{"formula": "Ga2SeS", "case": "sheet", "xc": "PBE+D3(BJ)", "calculated Eg (direct) [eV]": 2.118}
{"formula": "CaB₆ (calcium boride)", "sg": "Pm3̄m, no. 221", "xc": "DFT-r2SCAN", "V/N [A^3/atom]": 10.1, "measured": "volume = 10.17 Å³/atom (diffraction)"}
{"formula": "YPd2Si2", "sg": "I4/mmm", "xc": "DFT-PBEsol", "mean density of states in a window of roughly ±0.2 eV centred on EF [states/eV per atom]": 0.486, "isotropically averaged Drude plasma energy [eV]": 5.419, "intraband plasma frequency ωp (E ∥ ab) [eV]": 4.594, "intraband plasma energy for polarisation parallel to the c axis [eV]": 6.775, "direction-averaged resistivity scaling figure of merit (ρ0λ) [10⁻¹⁶ Ω m²]": 11.03, "(ρλ)_ab [10⁻¹⁶ Ω m²]": 14.52}
{"formula": "WRuC", "sg": "R3m", "xc": "PET-MAD-S 1.6 (machine-learned potential)", "E_form [eV per atom]": 0.18}
{"formula": "ZrHf3S8", "case": "sheet", "xc": "PBE+rVV10L", "E_vac − E_CBM [eV]": 5.20}
{"formula": "HfTi₂NbO₈", "sg": "Imm2, no. 44", "xc": "DFT-r2SCAN", "V/N [A^3/atom]": 11.3}
{"formula": "BiAlO₃", "sg": "R3m, no. 160", "case": "at 2.5 GPa", "xc": "rVV10", "calculated band gap [eV]": 2.43}
{"formula": "MoNi₃Ge₂Si₂", "sg": "Pm, no. 6", "xc": "DFT-PBE", "E_form [eV per atom]": -0.22}
{"formula": "MgZr₂N₃I", "sg": "P4/mmm, no. 123", "xc": "DFT-r2SCAN", "single-crystal elastic constant C33 [GPa]": 142.0, "single-crystal elastic constant C44 [GPa]": 26.07, "Hill-averaged Poisson ratio": 0.286, "longitudinal wave velocity of the polycrystalline aggregate [km/s]": 5.706, "shear sound speed (polycrystalline) [km/s]": 3.125, "elastic Debye temperature θD [K]": 415.9}
{"formula": "MoAl₂", "sg": "I4/mmm, no. 139", "xc": "DFT-PBE", "wavenumber of the lowest-lying optical phonon at the Brillouin zone centre (negative if imaginary) [cm-1]": 241.8}
{"formula": "TiSiO₄ (titanium orthosilicate)", "sg": "P2, no. 3", "xc": "DFT-r2SCAN", "remark": "doubtful", "directionally averaged hole effective mass (harmonic mean) [m₀]": 2.401}
{"formula": "WVN2", "sg": "Pmm2", "xc": "DFT-PBEsol", "V/N [A^3/atom]": 9.3}